DFT results

SrLaTl$_{2}$ (P4/mmm) | r²SCAN | average volume per atom: 32.4 Å3/atom
Mg2GeSe4 (Pnma) | r²SCAN | average volume per atom: 23.9 Å3/atom
Pr$_{3}$Ru$_{4}$Ge$_{13}$ (Pm-3n) | r²SCAN | average volume per atom: 19.0 Å3/atom
Pt$_{2}$PdSn (P4/mmm) | r²SCAN | average volume per atom: 16.2 Å3/atom
CaNi$_{48}$Rh$_{15}$ (P-6m2) | r²SCAN | average volume per atom: 11.6 Å3/atom
Pt2Hf7N6 (P63/mmc) | r²SCAN | average volume per atom: 12.9 Å3/atom
LiCu2AsS4 (I-42m) | HSE06 | average volume per atom: 19.1 Å3/atom
Ag$_{8}$MgAl$_{7}$O$_{16}$ (R-3m) | r²SCAN | average volume per atom: 11.1 Å3/atom
RbLiO2 (C2/m) | r²SCAN | average volume per atom: 14.2 Å3/atom
Tb$_{2}$MgZrO$_{6}$ (P2$_{1}$/c) | r2SCANh | average volume per atom: 12.2 Å3/atom
MgInAsTe (Pmn2$_{1}$) | r2SCANh | average volume per atom: 30.7 Å3/atom
TlAgMgHgS4 (I-4) | r²SCAN | average volume per atom: 24.9 Å3/atom
La$_{3}$ThW$_{6}$O$_{24}$ (P1), nonmagnetic calculation | HSE06 | average volume per atom: 15.1 Å3/atom
Li15Mg3N7 (P3m1) | r²SCAN | average volume per atom: 9.1 Å3/atom
NaSiBO$_{4}$ (I-4) | r2SCAN+rVV10 | average volume per atom: 10.6 Å3/atom [experiment: NaSiBO4 (P63): volume = 10.25 Å³/atom (diffraction)]
BeO (Pm-3n) | r²SCAN | average volume per atom: 8.3 Å3/atom [experiment: BeO (P63mc): volume = 6.90 Å³/atom (diffraction)]
YAlBr$_{6}$ (P-1) | r²SCAN | average volume per atom: 36.2 Å3/atom
Pt$_{3}$AgSn$_{6}$ (P-3m1) | r²SCAN | average volume per atom: 22.6 Å3/atom
Pr$_{5}$Sn$_{2}$Te$_{2}$ (I4/mmm) | r²SCAN | average volume per atom: 33.3 Å3/atom
Tl$_{4}$PbTe$_{3}$ (I4/mcm) | r2SCAN+rVV10 | average volume per atom: 32.3 Å3/atom [experiment: volume = 31.96 Å³/atom (diffraction)]
Ca6Sn2O (Fm-3m) | r²SCAN | average volume per atom: 26.4 Å3/atom
ZnO (Pm-3n) | PBEsol | average volume per atom: 14.5 Å3/atom [experiment: ZnO (P63mc): volume = 11.90 Å³/atom (298 K, diffraction)]
Cs$_{2}$BeTi$_{3}$O$_{8}$ (P2$_{1}$) | r²SCAN | average volume per atom: 18.2 Å3/atom
HfTi2HgC2Bi (R3m) | r²SCAN | average volume per atom: 16.4 Å3/atom